| Crystal | Symmetry | System | experiment | Method | Theoretical band gap [eV] |
|---|---|---|---|---|---|
| cubic AlN | F-43m, #216 | - | band gap 5.4 eV (zincblende, 298 K) | DFT (LDA) | 3.23 |
| ordered Sn<sub>0.5</sub>Si<sub>0.5</sub>SSe | - | 2D form | - | HSE06@PBE | 0.79 |
| WP2 | Cmc21 | (010) surface, 5.6 Å film | bulk WP2 (Cmc21): band gap 0 eV (a metal, no gap) | rev-vdW-DF2 | 0.00 |
| 3R-WS<sub>2</sub> | R3m, #160 | 2D form, 2 layers | WS2 (R3m): optical gap 2.0 eV (nanostructure, 1 layer, 295 K, photoluminescence) | HSE06@PBE | 1.90 |
| YGa<sub>2</sub> | - | (11-20)-oriented slab, about 8 Å thick, with Li for the outermost Ga | - | DFT-PBE | 0.00 |
| ordered InSbTe<sub>0.5</sub>Se<sub>2.5</sub> | - | 2D form | - | DFT-HSE06 | 0.79 |
| monoclinic ordered Al<sub>1.5</sub>Ga<sub>0.5</sub>O<sub>3</sub> | Cm, #8 | - | Al1.5Ga0.5O3 (alloy, R-3c): band gap 7.88 eV (film, XPS energy-loss onset) | DFT-PBE | 3.92 |
| trigonal Hf<sub>2</sub>ZrC<sub>3</sub> (10-10) surface | P-3m1, #164 | 5.7 Å film | - | DFT-PBE | 0.00 |
| zinc blende AlP | - | - | band gap 2.45 eV (300 K, indirect) | PBE0@PBE | 2.93 |
| monoclinic GeSiN<sub>2</sub>O | Cm, #8 | - | - | DFT-HSE06 | 5.22 |
| alpha-cristobalite SiO2 | P41212 | (001) surface, 8.6 Å film | bulk SiO2 (amorphous): band gap 8.9 eV (approximate) | DFT-HSE06 | 5.44 |
| hexagonal SrPtAs (11-20) surface | P6<sub>3</sub>/mmc, #194 | 10.7 Å film | bulk SrPtAs (P63/mmc): band gap 0 eV (a metal, no gap) | DFT (LDA) | 0.00 |